Computed values

| formula | symmetry | system | measured | functional | remark | result |
|---|---|---|---|---|---|---|
| CoTe2 | - | sheet, +1% biaxial strain in its plane | - | MS2 | - | density of states within about 0.2 eV of the Fermi level 0.626 states/eV per atom |
| dinickel germanide (Ni2Ge) | P63/mmc | on the lattice of Pt2Ge | - | PBE | doubtful: the k-mesh, or the interpolation on it, may be too coarse | density of states within about 0.2 eV of the Fermi level 0.929 states/eV per atom |
| nickel disilicide (NiSi2) | Fm-3m | - | - | LDA | - | density of states within about 0.2 eV of the Fermi level 0.287 states/eV per atom; mean Fermi velocity 6.770 10⁵ m/s; shear modulus (Hill average) 56.12 GPa; Young's modulus (Hill average) 150.8 GPa; elastic constant C11 205.5 GPa; elastic constant C12 138.1 GPa |
| Al2GaBSb4 | P3m1 | - | - | PBE | - | density of states within about 0.2 eV of the Fermi level 0.050 states/eV per atom |
| ZnCd2N2 | I4/mmm | - | - | r2SCAN+rVV10 | - | density of states within about 0.2 eV of the Fermi level 0.080 states/eV per atom |
| MnP-type ZrTe | Pnma | - | - | revTPSS | - | density of states within about 0.2 eV of the Fermi level 0.380 states/eV per atom |
| B2 MgLa | - | - | - | AM05 | - | density of states within about 0.2 eV of the Fermi level 0.963 states/eV per atom; mean Fermi velocity 3.772 10⁵ m/s |
| L10 iron platinum | P4/mmm | - | ordered moment = 2.8 μB (for Fe, by neutron diffraction, on a bulk sample) | r2SCAN | - | density of states within about 0.2 eV of the Fermi level 0.601 states/eV per atom; mean Fermi velocity 5.571 10⁵ m/s; spin polarisation near the Fermi level -53.70 %; largest spin moment on one atom 3.222 μB |
| PtNi3Ge2Si2 | Pm | +3.6% biaxial strain in the (100) plane, other dimensions held | - | LDA | - | density of states within about 0.2 eV of the Fermi level 0.359 states/eV per atom |
| Ti3VSi2Ge2 | Pm | -1.2% biaxial strain in the (010) plane | - | PBEsol | - | density of states within about 0.2 eV of the Fermi level 0.527 states/eV per atom; energy relative to the unstrained cell 3.498 meV/atom; mean in-plane stress, positive in tension -3.215 GPa |
| Heusler AlMn2V | - | - | ordered moment = 1.5 μB (for Mn, give or take 0.3, by neutron diffraction) | PW91 | doubtful | density of states within about 0.2 eV of the Fermi level 0.727 states/eV per atom; mean Fermi velocity 2.124 10⁵ m/s; spin polarisation near the Fermi level -95.57 %; largest spin moment on one atom 1.390 μB |
| Rh4WTi | F-43m | on the lattice of TiWCo4 | - | SCAN | - | density of states within about 0.2 eV of the Fermi level 1.061 states/eV per atom |
| HoB2 | P6/mmm | - | - | PBE+U | doubtful | density of states within about 0.2 eV of the Fermi level 0.325 states/eV per atom; spin polarisation near the Fermi level -2.90 % |
| Ni2PdCoGe4 | Pm | -0.75% uniaxial strain along [100] | - | PBE | - | density of states within about 0.2 eV of the Fermi level 0.321 states/eV per atom |
| Zn4AgMn3 | Cmmm | - | - | PBEsol | - | density of states within about 0.2 eV of the Fermi level 0.650 states/eV per atom; spin polarisation near the Fermi level -54.93 %; largest spin moment on one atom 2.986 μB |
| TaWSe2Te2 | P3m1 | at 2 GPa | - | LDA | - | density of states within about 0.2 eV of the Fermi level 0.554 states/eV per atom |